Simulation summary

When unstrained AgTe3 (R3m) is measured, the volume is 28.44 Å³/atom (diffraction). Within LDA, cubic silver telluride AgTe3 (space group Im-3m) ([111] axis strained uniaxially by +0.75%) is found to have a cell volume per atom of 26.9 Å^3/atom.
LuMg3 (space group Pm-3m) was studied in rev-vdW-DF2, where its cell volume per atom equals 24.4 Å^3/atom.
Within r²SCAN, PtCu3 (space group Pm-3m) is found to have a cell volume per atom of 12.5 Å^3/atom.
Within PBEsol, rhombohedral titanium niobium vanadium nitride Ti2NbVN4 (space group R3m) ((10-10) in-plane biaxial strain of +3%) is found to have a cell volume per atom of 9.7 Å^3/atom.
Within MACE-MPA-0 (machine-learned potential), monoclinic titanium tungsten nickel silicide TiWNi2Si4 (space group P2/m) is found to have a cell volume per atom of 13.2 Å^3/atom.
Within PBE+U, SrFeAlO4 (space group C2) is found to have a cell volume per atom of 14.9 Å^3/atom.
Within PET-OMat-S (machine-learned potential), LiZn2 (space group P6/mmm) is found to have a cell volume per atom of 15.4 Å^3/atom.
Within PBEsol, rhombohedral potassium lithium niobium selenide KLiNb2Se6 (space group R32) is found to have a cell volume per atom of 23.6 Å^3/atom.